Q: What does DFT (PBE) give for AlSiO2(PO4) (I222)?
A: The volumetric mass density is 1.72 g cm⁻³, the formation energy with respect to competing phases is 56 meV atom⁻¹ and the atomisation energy per atom is 5.98 eV/atom.

Q: What does DFT (r2SCAN) give for rhombohedral MnAg4O2 (R-3m)?
A: The average volume per atom is 14 Å^3/atom.

Q: What does r2SCAN+D4 give for orthorhombic CuTaS3 (Pnma)?
A: The heat of formation is -0.9 eV/atom.

Task: estimate the DFT (r2SCAN) result for Ti4NbOs2Cu (P4/mmm).
Answer: incompressibility 195 GPa

Q: What does DFT (PBE) give for tetragonal CePd2As2 (P4/nmm)?
A: The volumetric mass density is 8.53 g cm⁻³, the formation energy with respect to competing phases is 9 meV atom⁻¹, the atomisation energy per atom is 4.39 eV/atom and the D(E_F) is 1.30 per eV per atom.

Q: What does hybrid DFT (HSE06) give for rhombohedral Rb3Na2Lu5O10 (R-3m)?
A: The computed minimum direct band gap is 5.27 eV.

Q: What does DFT (r2SCAN) give for hexagonal Ni2TeSe (P-6m2)?
A: The net magnetic moment μ is 0.0 μ_B/atom.

Task: estimate the r2SCAN+rVV10 result for monoclinic Na2PdCl6 (P2_1/c).
Answer: volumetric mass density 3.03 g cm⁻³, formation energy with respect to competing phases -54 meV atom⁻¹ and atomisation energy per atom 2.95 eV/atom

Q: What does r2SCAN+rVV10 give for triclinic NaH2F3 (P-1)?
A: The average volume per atom is 10 Å^3/atom.

Task: estimate the DFT (r2SCAN) result for orthorhombic Tb2SnS5 (Pbam) (remark: the crystal is unstable).
Answer: energy released on O2 uptake 5.91 eV per molecule

Task: estimate the DFT (r2SCAN) result for hexagonal GdRe2 (P6_3/mmc).
Answer: G-modulus 36.8 GPa and elastic modulus (E) 104 GPa

Task: estimate the r2SCAN+U result for orthorhombic MnNp2O6 (Immm).
Answer: largest site-resolved magnetic moment 4.33 Bohr magnetons, saturation magnetization 0.00 T and energy by which FM order is favored over the best competing order -36 meV per magnetic atom

Q: What does hybrid DFT (HSE06) give for trigonal Bi2Sn3I6 (P-3m1)?
A: The computed band gap is 0.6 eV.

Q: What does DFT (PBE) give for orthorhombic USi (Pnma)?
A: The largest site-resolved magnetic moment is 1.66 Bohr magnetons, the saturation magnetization is 0.00 T, the absolute value of the spin polarization at E_F is 0.0 % and the energy by which FM order is favored over the best competing order is -15 meV per magnetic atom.

Q: What does DFT (PBE) give for V6NiTe (Pm-3)?
A: The computed band gap is 0.0 eV.

Q: What does DFT (r2SCAN) give for monoclinic BaSr2RuO6 (P2_1)?
A: The volumetric mass density is 5.61 g cm⁻³, the formation energy with respect to competing phases is 20 meV atom⁻¹ and the atomisation energy per atom is 5.23 eV/atom.

Q: What does DFT (r2SCAN) give for YRu2 (Fd-3m) (no spin)?
A: The average volume per atom is 18 Å^3/atom.

Q: What does G0W0 with the Wannier-Mott model (from r2SCAN) give for Bi2Sn2Se2S3 (P-3m1)?
A: The energy of the lowest-lying direct excitonic state at the G₀W₀+BSE level is 0.62 eV.

Q: What does DFT (r2SCAN) give for orthorhombic Ti5CuP2 (Cmcm)?
A: The average volume per atom is 15 Å^3/atom.

Task: estimate the r2SCANh result for LuOI (R-3m).
Answer: average volume per atom 23 Å^3/atom
In experiments on LuOI (P4/nmm), the volume is 22.80 Å³/atom (293 K, diffraction).

Task: estimate the hybrid DFT (HSE06) result for orthorhombic K2PtTe2 (Immm).
Answer: computed band gap 1.5 eV

Q: What does r2SCAN+U give for Al3CrO6 (R3)?
A: The volumetric mass density is 4.31 g cm⁻³ and the formation energy with respect to competing phases is 16 meV atom⁻¹.

Task: estimate the DFT (r2SCAN) result for orthorhombic Ca3Ni2Cu2Si4 (Immm).
Answer: volumetric mass density 4.10 g cm⁻³, atomisation energy per atom 4.36 eV/atom and D(E_F) 0.46 per eV per atom

Q: What does r2SCAN+U give for triclinic CoInF6 (P-1)?
A: The net magnetic moment μ is 0.0 μ_B/atom.